formula  symmetry  system  functional  remark  result  measured
hexagonal Se$_3$TeY$_4$  P6$_3$/mmc  -  r²SCAN  -  root-mean-square Fermi velocity 4.20 10⁵ m/s; plasma frequency along a 2.95 eV; plasma frequency along b 2.95 eV; plasma frequency along c 1.93 eV  -
Li2SrBi2  P4/nmm  -  r2SCAN+rVV10, from the Fermi surface  -  mean plasma frequency 4.79 eV  -
rhombohedral Fe$_2$Ge$_3$  R$\bar{3}$c  (10$\bar{1}$1) slab  r²SCAN  -  surface energy 1.06 J/m2  -
CuNbO3  R3c  -  r2SCAN+U  -  net magnetic moment 0.00 μB/atom  -
tetragonal AsIn$_4$Sb$_3$  I$\bar{4}$2m  -  r2SCAN+rVV10  -  formation energy -0.23 eV/atom  -
tetragonal tristrontium silicate  I4/mcm  (112) slab  r²SCAN  -  surface energy 1.05 J/m2  -
hexagonal dinickel germanide  P6$_3$/mmc  -  r²SCAN  -  density 9.14 g/cm³; energy above competing phases 34 meV/atom; cohesive energy 4.61 eV/atom; states at Fermi level 0.60 per eV per atom  -
tetragonal Ba$_4$SSe$_3$  I4/mmm  temperature: 300, grain: 20, mass of: S, mass: 79.9  Boltzmann equation in r2SCAN+rVV10, with S's mass set to 79.9  -  share of the lattice thermal conductivity that is tunnelling between modes at 300 K by the Boltzmann equation in r2SCAN, with one element's mass changed 3.00 %; share of the heat-carrying phonons' scattering that is by four-phonon collisions at 300 K by the Boltzmann equation in r2SCAN, with one element's mass changed 17.0 %; free path beyond which half of the heat is carried at 300 K by the Boltzmann equation in r2SCAN, with one element's mass changed 38.2 nm; lattice thermal conductivity along a at 300 K by the Boltzmann equation in r2SCAN, with one element's mass changed 6.68 W/(m K); lattice thermal conductivity along b at 300 K by the Boltzmann equation in r2SCAN, with one element's mass changed 6.68 W/(m K); lattice thermal conductivity along c at 300 K by the Boltzmann equation in r2SCAN, with one element's mass changed 6.34 W/(m K)  -
tetragonal AsHfSi  P4/nmm  -  r²SCAN  -  shear modulus 87 GPa; Young's modulus 213 GPa  -
stannite CuGaSe$_4$Zn$_2$  -  -  HSE06, on the structure from r2SCAN+rVV10, of the electrons alone, at long wavelengths  -  birefringence in HSE06 0.009; refractive index in HSE06 2.611  -
RaZnOSe  Cmcm  -  HSE06  -  calculated band gap 2.64 eV  -
wurtz-stannite Ag$_2$CdGeS$_4$  -  -  r²SCAN  -  electronic permittivity by r2SCAN 6.28  -
tetragonal InNi$_6$Ta  P4/mmm  -  r2SCAN, for the best-conducting or the mean polarisation  above a zero of ε1 at 0.30 eV that is too damped to count  energy of the lowest plasmon for the best-conducting or the mean polarisation 14.91 eV  -
monoclinic In$_3$LaS$_6$  P2$_1$/m  -  r2SCAN+rVV10  -  volume 22.3 Å³/atom  -
orthorhombic Ca$_3$O$_7$Pb$_2$  Cmc2$_1$  -  r2SCANh  -  net magnetic moment 0.00 μB/atom  -
monoclinic CuInMg$_4$  C2/c  (110) slab  r²SCAN  -  surface energy 0.69 J/m2  -
monoclinic AlFe$_6$Ga$_2$  C2/m  (010) slab  r²SCAN  -  surface energy 1.66 J/m2  -
alpha-lead(II) oxide  P4/nmm  -  G0W0 with spin-orbit coupling  -  calculated band gap 2.18 eV  band gap = 1.9 eV (tetragonal, indirect)
cubic AsPdSe  P2$_1$3  -  r²SCAN  -  net magnetic moment 0.00 μB/atom  -
orthorhombic B$_4$Co$_2$W  Immm  -  r²SCAN  -  volume 8.1 Å³/atom  -
tetragonal Be$_2$Mo$_2$Ta  P4/mbm  (211) slab  r²SCAN  -  work function 4.38 eV  -
hexagonal GaMnZn  P6$_3$/mmc  -  Meep, on r2SCAN+rVV10  -  wire-grid extinction ratio at 365 nm 31.8 dB; wire-grid transmittance at 365 nm 67 %  -
orthorhombic CoFeSi  Pnma  -  r²SCAN  -  largest atomic moment 2.60 μB; magnetisation 1.20 T; size of the spin polarisation at Fermi level 46 %; lead of parallel spins over the best other order 41 meV per magnetic atom  -
pyrochlore indium germanate  -  -  r2SCANh  -  calculated least direct gap 3.07 eV; calculated band gap with spin-orbit coupling 3.03 eV; density 7.08 g/cm³; energy above competing phases -6 meV/atom  In2Ge2O7 (C2/m): band gap = 4.43 eV
orthorhombic Hf$_2$N$_4$Zr  Cmcm  (001) slab  r²SCAN  may be polar  surface energy 1.89 J/m2  -
tetragonal CdMg$_4$Te$_5$  I$\bar{4}$  -  HSE06  -  calculated least direct gap 2.89 eV; density 4.13 g/cm³; energy above competing phases 2 meV/atom  -
Zn2SnGeP4  I-4  -  r²SCAN  -  density 4.36 g/cm³; energy above competing phases 7 meV/atom; cohesive energy 3.23 eV/atom  -
Zr2AlC MAX phase  P63/mmc  (0001) surface  r²SCAN  -  surface energy 1.90 J/m2  -
monoclinic lithium indium molybdate  C2/c  -  r²SCAN  -  shear modulus 56 GPa; Young's modulus 145 GPa  -
triclinic In$_2$O$_9$Sc$_4$  P$\bar{1}$  gap: G0W0  the Bethe-Salpeter equation (on r2SCAN's bands)  -  binding energy of the lowest singlet exciton by the Bethe-Salpeter equation 0.393 eV; height of the first bright exciton above the lowest singlet 78 meV; separation of the lowest singlet from the first that isn't dark 78 meV; total oscillator strength of the first bright exciton 0.264 per nm³; best-polarised oscillator strength of the first bright exciton 0.8 per nm³; height of the lowest singlet exciton above the lowest triplet 57.9 meV  -
IrSi  P213  (110) surface  r²SCAN  -  work function 4.98 eV  IrSi (Pnma): work function = 5.08 eV (photoemission in UHV)
trigonal CF$_2$Ho$_2$  P$\bar{3}$m1  -  BSE on r2SCAN  -  linear dichroism of the C K edge 1.70 Mb; depth of the C K edge's first peak under the conduction band by the Bethe-Salpeter equation -2.5 eV  -